ScFeCl6, ultrathin sheet
functional: PBEsol
lattice parameter a: 6.192 Å
mean nearest-neighbor separation: 2.389 Å
out-of-plane distance between the outermost atoms: 2.777 Å
smallest first-neighbour distance of iron: 2.377 Å
first-shell Fe bond distance (max.): 2.377 Å

Pt4Pd2Ge3 (space group No. 38)
functional: PET-OMat-S (machine-learned potential)
remark: without LO-TO splitting
ω_max(Γ): 236 cm^-1

BaNaP6 (space group No. 8)
functional: r²SCAN+D3(BJ)
mean density of states in a window of roughly ±0.2 eV centred on EF: 0.181 states/eV per atom

InB2N2P (space group No. 156)
functional: PBE0
calculated VBM–CBM gap: 1.08 eV

spinel tricobalt tetrasulfide, biaxially strained by +0.75% in the (110) plane
functional: r2SCAN
mean density of states in a window of roughly ±0.4 eV centred on EF: 0.661 states/eV per atom

c-boron nitride, biaxially strained by -2% in the (001) plane
functional: r2SCAN
energy difference ΔE with respect to the unstrained lattice: 14.52 meV/atom
average in-plane stress (tensile positive): -19.87 GPa

Ga2AlSb3 (space group No. 156)
functional: RPBE+D3(BJ)
calculated VBM–CBM gap: 0.38 eV

La2CaMoO6 (space group R-3)
functional: PBE
average volume per atom: 14.4 Å3/atom

chromium ferrite (Fe2CrO4) (space group No. 74)
functional: r2SCAN
magnetization M: 0.41 Bohr magnetons per atom
observed: Fe2CrO4 (spinel, Fd-3m): saturation moment per atom 0.343 μB (4 K)

V3GaO6 (space group No. 146)
functional: PW91
largest local magnetic moment (spin contribution): 1.044 μB

PbCdH4 (space group No. 123)
functional: optB88-vdW
average volume per atom: 12.7 Å3/atom

Na2Mn3BiO8 (space group R-3m)
functional: PBE+U
formation energy: -1.81 eV/atom

Sr2PbHf3O9 (space group No. 123)
functional: MACE-MPA-0 (machine-learned potential)
formation energy: -3.25 eV/atom

TiTa2NbC4 (space group No. 8), biaxially strained by +1.5% in the (010) plane
functional: PBEsol
lattice parameter a: 10.50 Å
lattice constant b: 3.095 Å
unit-cell edge length c: 5.482 Å
volumetric mass density: 10.42 g cm⁻³
mean nearest-neighbor separation: 2.205 Å
smallest first-neighbour distance of titanium: 2.194 Å

Sc3BSn (space group No. 221), uniaxial [111] strain of +2%, laterally clamped
functional: PBE
remark: without LO-TO splitting
ω_max(Γ): 460 cm^-1

ordered Na0.25Li0.75MnO2 (space group No. 12)
functional: PBE+U
largest local magnetic moment (spin contribution): 3.860 μB

GaAl5Sb3As3 (space group Pm), +0.5% uniaxial strain along [001]
functional: PET-MAD-S 1.6+D3(BJ) (machine-learned potential)
energy difference ΔE with respect to the unstrained lattice: 0.207 meV/atom
axial stress under uniaxial loading (tensile positive): 0.524 GPa

PtAgCuAl (space group No. 47)
functional: PBE
mean density of states in a window of roughly ±0.2 eV centred on EF: 0.379 states/eV per atom

MgSO4 (space group Cmcm), -1.5% biaxial strain in the (001) plane
functional: rev-vdW-DF2
remark: doubtful
hole effective mass mh* harmonically averaged over directions: 1.950 m_0

Sb2Te2S (space group R3m)
functional: PBE+D3(BJ)
conduction-band effective mass: 0.15 m_0

ordered Ga0.6Al0.4Sb (space group No. 160), uniaxial [11-20] strain of +3%, laterally clamped
functional: PBE
mean nearest-neighbor separation: 2.707 Å
smallest first-neighbour distance of gallium: 2.702 Å
first-shell Ga bond distance (max.): 2.736 Å

GeTiCSn (space group No. 25), biaxially strained by +0.5% in the (001) plane
functional: PBE
lattice parameter a: 3.476 Å
lattice constant b: 3.505 Å
unit-cell edge length c: 6.500 Å
volumetric mass density: 5.268 g cm⁻³
mean nearest-neighbor separation: 2.226 Å
smallest first-neighbour distance of carbon: 2.025 Å

Li2PdO2 (space group No. 71), ε_[010] = -2.25%, uniaxial
functional: MACE-MPA-0 (machine-learned potential)
average volume per atom: 10.7 Å3/atom
observed: unstrained Li2PdO2 (Immm): volume 10.41 Å³/atom (diffraction)

VTiC2 (space group No. 187)
functional: PBE
average volume per atom: 9.6 Å3/atom